r²SCAN predicts that Sr2Fe3O3S2 (space group Pbam, #55) has a density of states within about 0.4 eV of the Fermi level of 0.268 states/eV per atom, a spin polarisation near the Fermi level of -55.50 % and a largest spin moment on one atom of 3.494 μB. Experimentally, Sr2Fe3O3S2 (Pbam) has an ordered moment of 3.6 μB (for Fe, 2 K, neutron powder diffraction). HSE12 gives Li5MnPt6 (space group Immm) (on the lattice of Mg5MnPt6) a density of states within about 0.4 eV of the Fermi level of 0.263 states/eV per atom, a spin polarisation near the Fermi level of 0.36 % and a largest spin moment on one atom of 4.484 μB. HSE06 predicts that Hf6Zn4InPb (space group I4/mmm) (+3% biaxial strain in the (001) plane) has a density of states within about 0.4 eV of the Fermi level of 0.590 states/eV per atom and a mean in-plane stress, positive in tension of 3.660 GPa. PBEsol predicts that B7N5P2 (space group R3m, #160) (+1.5% equibiaxial strain in (11-20)) has a density of states within about 0.4 eV of the Fermi level of 0.074 states/eV per atom, an energy relative to the unstrained cell of 7.042 meV/atom and a mean in-plane stress, positive in tension of 10.07 GPa.